Simulation summary

We ran GGA-PBEsol on monoclinic GeZrO4 (space group P2_1/m) (+2% [010] uniaxial strain) and found that its calculated direct band gap is 3.878 eV.
When HgMgSe2 (space group P3m1) is calculated with r2SCAN0, the calculated direct band gap is 1.946 eV.
We ran GGA-PBE on trigonal Zn2STe (space group P3m1) and found that its calculated direct band gap is 0.310 eV.
We ran AM05 on chalcopyrite MgSiP2 (+1.6% [001] uniaxial strain) and found that its calculated direct band gap is 1.306 eV. As measured, unstrained MgSiP2 (chalcopyrite, I-42d) has a band gap of 2.34 eV (UV-vis-NIR transmittance).